Simulation summary

We ran r2SCAN on Zn2SSe [P3m1] and found that its average volume per atom is 21 A^3/atom.
When CoMn2Pd [P4/mmm] is calculated with PBEsol, the average volume per atom is 13 A^3/atom.
When AsNiSe3 [C2/m] is calculated with rev-vdW-DF2, the average volume per atom is 21 A^3/atom.
We ran CHGNet 0.3.0 (machine-learned potential) on As2GaIn3P2 [Amm2] (at 0.5 gigapascals) and found that its average volume per atom is 26 A^3/atom.
When HfZr2VO8 [Amm2] is calculated with PBEsol, the average volume per atom is 11 A^3/atom.
When AgGaSeTe [Cm] is calculated with PBEsol, the average volume per atom is 22 A^3/atom.
When GeNi4Si3 [P2_1] (at 6 gigapascals) is calculated with PBEsol, the average volume per atom is 12 A^3/atom.
When Ge2N4Si [P2_1/m] (at 8 gigapascals) is calculated with PBEsol, the average volume per atom is 11 A^3/atom.
We ran PBE on Pb2SeTe [P3m1] and found that its average volume per atom is 41 A^3/atom.
When Fe4C [Pm-3m] (spins alternating (111) planes) is calculated with LDA (remark: doubtful), the average volume per atom is 10 A^3/atom.
When B2 AlRu [Pm-3m] (+2% biaxial strain parallel to (111)) is calculated with rev-vdW-DF2, the average volume per atom is 14 A^3/atom. As measured, unstrained AlRu (Pm-3m) has a volume of 13.39 Å³/atom (diffraction).
When ZrAlInC [P-6m2] is calculated with PET-OMat-S (machine-learned potential), the average volume per atom is 17 A^3/atom.
We ran PBE on BeTe4Zn3 [Cm] and found that its average volume per atom is 28 A^3/atom.
We ran GFN1-xTB (tight binding) on W3MoSe8 [Pmm2] and found that its average volume per atom is 19 A^3/atom.
When rock-salt GeSe [Fm-3m] is calculated with PET-OMat-S (machine-learned potential), the average volume per atom is 23 A^3/atom. When GeSe (Pnma) is measured, the volume is 22.57 Å³/atom (diffraction).
When NbCr2Si6 [C222] (-2% biaxial strain in the (001) plane) is calculated with PBEsol, the average volume per atom is 12 A^3/atom.